First-principles data

| formula | space group | case | functional | remark | result | experimental value |
|---|---|---|---|---|---|---|
| monoclinic Na2MgCl4 (sodium magnesium chloride) | Pc, #7 | ISPIN = 1 | r2SCAN | - | formation energy -2.04 eV/atom | - |
| monoclinic K4HfTe3Cl2 | C2/m, #12 | - | r2SCAN | - | electronic permittivity 4.85 | - |
| monoclinic LiSbSi2O6 | C2/c, #15 | - | r2SCAN | - | magnetic moment 0.00 μB/atom | - |
| rhombohedral BaCO3 | R3m, #160 | - | r2SCAN | without LO-TO splitting | highest zone-center phonon 1412 cm-1 | BaCO3 (Pnma): highest zone-centre phonon = 1520 cm⁻¹ (unpolarised Raman) |
| tetragonal LiYO2 | - | - | PBEsol | - | electronic permittivity 3.84; lowest optical vibration at Γ 26 cm⁻¹; highest vibration at Γ, with the longitudinal shift 684 cm⁻¹; polar coupling factor 1/ε∞ − 1/ε0 0.227 | - |
| triclinic CsBrCl4 | P-1, #2 | - | r²SCAN+rVV10 with independent particles and HSE06's gap, at 589 nm | - | birefringence at 589 nm, if that lies below the direct gap 0.676; refractive index at 589 nm, if that lies below the direct gap 2.06 | - |
| rhombohedral SrCaN (strontium calcium nitride) | R3m, #160 | - | r2SCAN | - | magnetic moment 0.00 μB/atom | - |
| Ca5AsCl7 | R-3m | - | r2SCAN | - | magnetic moment 0.00 μB/atom | - |
| monoclinic Rb2Ti2O5 (rubidium titanium oxide) | C2/m, #12 | - | r²SCAN's harmonic phonons | - | zero-point shift of the gap at a fixed lattice, with r2SCAN's phonons -647 meV; shift of the gap at 300 K at a fixed lattice, with r2SCAN's phonons -769 meV | - |
| Ca2Mg2GeSi | P4mm | - | r2SCAN | - | density 2.71 g/cm³; energy above competing phases 24 meV/atom; cohesive energy 3.25 eV/atom | - |
| SrSn2As2 | R-3m | - | HSE06 | - | computed band gap 0.00 eV | - |
| monoclinic Sr3SnSeS3 | Cm, #8 | - | HSE06 | - | volume 28.2 Å³/atom | - |
| hexagonal MoMnGaC (molybdenum manganese gallium carbide) | P6_3mc, #186 | - | r2SCAN | - | spin polarisation of the current, negative for the minority spin -58 %; lowest plasma frequency of any direction 2.27 eV; highest plasma frequency of any direction 3.26 eV; resistivity times mean free path 19.6 10⁻¹⁶ Ω m²; resistivity times mean free path, along the best axis 16.8 10⁻¹⁶ Ω m²; resistivity times mean free path, along the worst axis 29.2 10⁻¹⁶ Ω m² | - |
| orthorhombic Be(N3)Cl | Pnna, #52 | - | r2SCAN | - | electronic permittivity 2.50 | - |
| rhombohedral MgMnI6 (magnesium manganese iodide) | R3, #146 | - | r²SCAN+rVV10 | - | density-of-states mass of the electrons 2.67 mₑ; electron mass in the lightest direction 1.13 mₑ; electron mass in the heaviest direction 1.71 mₑ; electrons' distance to the next band at their edge 0.31 eV; density-of-states mass of the holes 1.22 mₑ; hole mass in the lightest direction 0.72 mₑ | - |
| LiPaRh2 | Fm-3m | - | r2SCAN | - | formation energy -0.58 eV/atom | - |